| Compound | Symmetry | System | measured | Method | Result |
|---|---|---|---|---|---|
| Ru4Ag2CuNi5 | Cm | Cm order with 44% unlike pairs | - | HSE06 | calculated energy band gap 0.0 eV |
| Cl8 K2 Pd1 Zn2 | C2/m | - | - | PBEsol | enthalpy of formation -1.3 eV per atom |
| Cu4MgSn | C2/m | - | - | r2SCAN | calculated energy band gap 0.0 eV |
| InAl4AsSb4 | I-4 | at 1 GPa | - | PET-OMat-S (machine-learned potential) | compression modulus 54 GPa |
| Ag1 Cd1 In1 Se3 | P1 | Cm atomic arrangement with 71% mixed pairs | - | SevenNet-l3i5+D3(BJ) (machine-learned potential) | average volume per atom 28 Å^3/atom |
| Co1 Ir1 Ti8 | P21/m | shear strain of +2.25% between the [001] and [100] directions | - | r2SCAN | mean nearest-neighbor separation 2.617 Å; minimum distance from Co to its nearest neighbors 2.559 Å; longest Co–neighbour distance in the first coordination sphere 2.584 Å |
| Cu2 Fe1 Rh1 | P4/mmm | - | - | r2SCAN | enthalpy of formation 0.0 eV per atom |
| Co2 Pd1 Pt1 | Pmmm | - | - | r2SCAN | mean density of states in a window of roughly ±0.2 eV centred on EF 0.780 states/eV per atom; mean Fermi velocity ⟨vF⟩ 3.908 10⁵ m/s; spin polarisation of the electronic states near the Fermi level -59.60 %; highest spin magnetic moment among all atomic sites 2.157 Bohr magnetons; M_orb for the most magnetic atomic species 0.089 Bohr magnetons |
| Be1 Cd1 Se3 Zn1 | Imm2 | [010] axis strained uniaxially by -1.2% | - | HSE06 | calculated energy band gap 2.4 eV |
| Mo2 Ni1 Ru1 Si2 | R3m | - | - | r2SCAN | mean density of states in a window of roughly ±0.4 eV centred on EF 0.618 states/eV per atom; spin polarisation of the electronic states near the Fermi level 42.02 %; highest spin magnetic moment among all atomic sites 1.142 Bohr magnetons |
| Th3P4-type hafnium(IV) nitride | - | under biaxial strain of -3% in the (110) plane | unstrained Hf3N4 (I-43d): volume 10.75 Å³/atom (diffraction) | r2SCAN | average volume per atom 11 Å^3/atom |
| Co3 Nb4 | P6/mmm | - | - | r2SCAN | mean density of states in a window of roughly ±0.2 eV centred on EF 0.909 states/eV per atom; modulus of rigidity (Hill average) 113.9 GPa; VRH-averaged elastic modulus E 291.5 GPa; elastic stiffness coefficient c11 404.6 GPa; elastic stiffness coefficient c12 127.8 GPa; elastic stiffness coefficient c13 122.6 GPa |